DFT results

formula  space group  system  method  volume per atom [Å³/atom]  experiment
MgCd4ZnSe6  P3m1  -  r2SCAN  27.4  -
SrMgZn2H4F4  Cmmm  -  PBEsol  11.9  -
YTi2N3  I4/mmm  -  rMS-RPBEl  11.4  -
Ag2Cu3Zn  P4/mmm  -  PET-OMat-S (machine-learned potential)  14.2  -
SnGe4Pb7  P3m1  -  vdW-DF3-opt1  27.9  -
La2CuAl7  P4mm  -  r2SCAN  20.4  -
Sc2InN3  C2/c  -  LDA  11.4  -
B3As2Sb  Imm2  +1.5% uniaxial strain along [010]  LDA  14.9  -
Nb  Fddd  +0.75% biaxial strain in the (010) plane  PET-OMAD-S (machine-learned potential)  17.9  unstrained Nb (Im-3m): volume = 18.56 Å³/atom (diffraction)
ZrRuAl  P-62m  -  optB86b-vdW  16.9  -
YV2Ga2  I4/mmm  at a pressure of 15 GPa  LDA  15.0  -
ZrAlGa2  P4/mmm  -  HSE06  17.1  -